Calculated properties

DFT (r2SCAN) gives the (102) surface plane of ThIrCu [Pnma] a workfunction of 3.23 eV.
DFT (r2SCAN) gives the (01-11) surface of Cr2Zn [P-3m1] a workfunction of 4.40 eV.
DFT (r2SCAN) predicts that the (110) surface plane of MoSi [Pm-3m] has a workfunction of 4.66 eV.
DFT (r2SCAN) gives the (210) surface plane of Co8B [Fm-3m] a workfunction of 4.41 eV.
DFT (r2SCAN) gives the (11-23) surface plane of Y2Co3Ru [R-3m] a workfunction of 3.42 eV.
DFT (r2SCAN) gives the (015) surface plane of Ta2MnB4 [Immm] a workfunction of 4.87 eV.
r²SCAN+rVV10 gives the (112) surface plane of ZrNbFe2Ru2Sn2 [P-4m2] a workfunction of 4.38 eV.
r²SCAN+rVV10 gives the (001) surface plane of Ba2Bi [I4/mmm] a workfunction of 1.74 eV.
DFT (r2SCAN) gives the (100) surface of CoSe2 [Pbca] a workfunction of 4.84 eV.
r²SCAN+rVV10 gives the (01-11) surface plane of Sc4MnCo6Si [P-3m1] a workfunction of 3.18 eV.
DFT (r2SCAN) gives the (01-15) surface plane of TiMnCo4Ge2 [R-3m] a workfunction of 3.95 eV.
r²SCAN+rVV10 gives the (010) surface plane of NiTe2 [Pnnm] (non-spin-polarized) a workfunction of 4.70 eV. In the lab, NiTe2 (P-3m1) shows a work function of 4.5 eV (single crystal, (0001) face, 300 K, low-energy cutoff in two-photon photoemission).
DFT (r2SCAN) gives the (011) surface of MnP-type NiSi [Pnma] (no spin) a workfunction of 4.79 eV. In the lab, NiSi (Pnma) shows a work function of 4.82 eV.
DFT (r2SCAN) gives the (110) surface plane of Tm4B3C4 [P-1] a workfunction of 3.08 eV.
DFT (r2SCAN) gives the (10-17) surface of Ta2Mo2C3 [R-3m] a workfunction of 3.87 eV.
DFT (r2SCAN) gives the (010) surface plane of FeNi2Ge3 [Pnma] a workfunction of 4.66 eV.
DFT (r2SCAN) gives the (211) surface plane of D8m W5Si3 a workfunction of 4.59 eV.
DFT (PBEsol) gives the (12-32) surface plane of CoPd3S [R-3c] a workfunction of 4.99 eV.
DFT (r2SCAN) gives the (10-1) surface plane of Nb8Mn12Be3Al [P2/m] a workfunction of 4.12 eV.
r²SCAN+rVV10 gives the (101) surface plane of Cu3AlTe4 [I-42m] a workfunction of 5.18 eV.
DFT (r2SCAN) gives the (213) surface plane of FePt2Cu [I4/mmm] a workfunction of 4.76 eV.
DFT (r2SCAN) gives the (10-14) surface plane of MnFe [R-3m] a workfunction of 4.05 eV.
DFT (r2SCAN) gives the (221) surface plane of Mn2FeRu [P4/mmm] a workfunction of 4.27 eV.
DFT (r2SCAN) predicts that the (102) surface plane of WFeB [Pnma] has a workfunction of 4.90 eV.
DFT (r2SCAN) gives the (301) surface plane of lautite (CuAsS) a workfunction of 5.07 eV.
DFT (r2SCAN) gives the (001) surface plane of MnFeCo [Cmcm] a workfunction of 4.63 eV.
r²SCAN+rVV10 predicts that the (11-20) surface of Cu3P [P63cm] has a workfunction of 4.19 eV. Measurements on Cu3P (P63cm) find a work function of 5.2 eV (photoelectron yield spectroscopy).
DFT (PBEsol) predicts that the (213) surface of MnRhAl2 [I4/mmm] has a workfunction of 4.39 eV.
DFT (r2SCAN) predicts that the (111) surface of MnAl3 [I4/mmm] has a workfunction of 4.25 eV.
DFT (r2SCAN) predicts that the (11-22) surface plane of Zr3O [P6222] has a workfunction of 3.35 eV.
DFT (r2SCAN) predicts that the (310) surface of NaWO3 [Pm-3m] has a workfunction of 3.87 eV.
DFT (r2SCAN) predicts that the (001) surface plane of ScTi2N2 [Immm] has a workfunction of 2.52 eV.